DFT results

GFN1-xTB (tight binding) run on AlB4N3P2 [Cm] finished: lowest zone-center optical phonon frequency (negative if imaginary) = -219.7 cm-1
r2SCAN+rVV10 run on AuSn2 [I4/mmm], -3.6% biaxial strain in the (001) plane finished: theoretical E_gap = 0.00 eV [measured: unstrained AuSn2 (Pbca): band gap 0 eV (a metal, no gap)]
PBE run on alpha-MnO2, no spin finished: total energy relative to the ferromagnetically initialized calculation = 824.5 meV per Mn atom
SevenNet-0 (machine-learned potential) run on MnVBi2 [P-3m1] finished: elastic constant C44 = 32.27 GPa, ν_VRH = 0.337, longitudinal sound velocity vl (polycrystalline) = 2.961 km s⁻¹, polycrystalline shear wave velocity = 1.467 km s⁻¹, Debye temperature from elastic constants = 172.3 K
PBE run on ZrTiSi4 [F222], +1.2% uniaxial strain along [100] finished: cell volume per atom = 15.6 A^3/atom
SevenNet-0 (machine-learned potential) run on MgPdTe4 [P21/c] finished: lowest zone-center optical phonon frequency (negative if imaginary) = 22.04 cm-1
PBEsol run on Cd2ZnSe3 [P3m1] finished: cell volume per atom = 26.2 A^3/atom
HSE06+D3(BJ) run on GaAs finished: theoretical lowest direct bandgap = 1.389 eV [measured: band gap 1.42 eV (zincblende, 297 K, earlier measurement quoted from literature)]
PBEsol run on rutile NbO2 finished: cell volume per atom = 11.7 A^3/atom [measured: NbO2 (I41/a): volume 11.68 Å³/atom (diffraction)]
PBE run on B1 InN (remark: doubtful) finished: DOS(EF) = 0.013 states/eV per atom
PBE+D3(BJ) run on Si4C3Ge [P-4m2] finished: density of electronic states g(E) within roughly 0.2 eV on either side of the Fermi level = 0.174 states/eV per atom
mBJ run on GaAlP2 [Cm], +2.4% uniaxial strain along [010], other dimensions held finished: hole effective mass mh* harmonically averaged over directions = 0.438 mₑ
PBEsol run on Na2Mn2PAs [P4mm], spins alternating (110) planes finished: cell volume per atom = 17.3 A^3/atom
SevenNet-0 (machine-learned potential) run on InSc2N3 [P-3m1] finished: cell volume per atom = 11.9 A^3/atom
B3LYP run on Al2NP [P3m1], +1% biaxial strain in the (0001) plane finished: theoretical E_gap = 1.02 eV
PBE run on Pt3Si3BC [Amm2] finished: crystallographic density Dx = 7.853 g/cm³, average nearest-neighbour interatomic distance = 2.115 Å, a-axis length = 2.733 Å, cell length b = 6.786 Å, c lattice constant = 15.79 Å, avg. 1NN shell distance (Si site) = 2.822 Å
PBEsol run on Ge2BC2 [I4/mmm] finished: density of electronic states g(E) within roughly 0.2 eV on either side of the Fermi level = 0.152 states/eV per atom
PBE0@PBE run on GaAlSb2 [P3m1], +1.5% uniaxial strain along [11-20], other dimensions held finished: theoretical E_gap = 1.43 eV
PBE run on TiO2-II [Pbcn] finished: hole effective mass mh* harmonically averaged over directions = 1.512 mₑ [measured: TiO2 (anatase, I41/amd): hole mass 0.8 m_e]
PW91 run on InC [P63/mmc] finished: lowest zone-center optical phonon frequency (negative if imaginary) = 63.95 cm-1
LDA run on InAlAsSb [R3m] finished: elastic constant C44 = 25.70 GPa, ν_VRH = 0.279, Vickers hardness (empirical model) = 4.509 GPa, longitudinal sound velocity vl (polycrystalline) = 4.398 km s⁻¹, polycrystalline shear wave velocity = 2.435 km s⁻¹, Debye temperature from elastic constants = 266.3 K
PET-OMAD-S (machine-learned potential) run on MoSi3C4 [P3m1] (remark: without LO-TO splitting) finished: highest Γ-point phonon frequency = 883 cm-1
PET-OMat-S (machine-learned potential) run on InGa3Sb4 [P3m1] finished: incompressibility = 41 GPa
PBEsol run on Heusler FeCo2In [Fm-3m], +3% biaxial strain in the (001) plane, other dimensions held finished: average Fermi velocity = 4.861 10⁵ m/s, highest spin magnetic moment among all atomic sites = 2.839 μB, elastic strain energy = 25.71 meV/atom, direction-averaged in-plane stress σip (positive for tension) = 10.08 GPa
LDA run on CuSnO2 [P4mm], +3% uniaxial strain along [100], other dimensions held finished: density of electronic states g(E) within roughly 0.2 eV on either side of the Fermi level = 0.431 states/eV per atom, average Fermi velocity = 3.349 10⁵ m/s, uniaxial stress σ (positive in tension) = 5.166 GPa
PBEsol run on Y2ScInN4 [C2/m], -2.4% uniaxial strain along [001] finished: first-shell In bond distance (max.) = 2.377 Å, mean transverse strain ε_trans = 0.637 %
PBE0@PBE run on InGaSSe [P3m1], -1.2% biaxial strain in the (0001) plane finished: theoretical E_gap = 2.19 eV
PBE run on Sn3GeO8 [P2/m] finished: hole effective mass mh* harmonically averaged over directions = 1.523 mₑ
PBEsol run on MgCuO2 [P3m1], P3m1 order with 38% unlike pairs finished: theoretical E_gap = 0.00 eV
PET-OMat-S (machine-learned potential) run on CeFeCoGe2 [I-4m2] finished: GH = 67.05 GPa, VRH-averaged elastic modulus E = 167.9 GPa, elastic constant C11 = 191.6 GPa, elastic constant C12 = 86.20 GPa, elastic constant C13 = 74.16 GPa, elastic constant C33 = 168.9 GPa
PBE run on AlGaAsP [Pmm2], +2.4% biaxial strain in the (010) plane, other dimensions held finished: electron effective mass = 0.08 mₑ
RPBE run on CoCu [Pmmn] finished: cell volume per atom = 11.8 A^3/atom